Crystal  Space group  lab value  Theory  Average volume per atom [Å³/atom]
AlCu<sub>6</sub>Pt  P-6m2  -  PET-OMat-S (machine-learned potential)  13
AgCdSbS4  I-4  -  DFT-HSE06  27
AgHfGe<sub>2</sub>  P4/nmm  -  HSE03  18
platinum (Pt)  -  volume = 15.08 Å³/atom (diffraction)  DFT-HSE06  15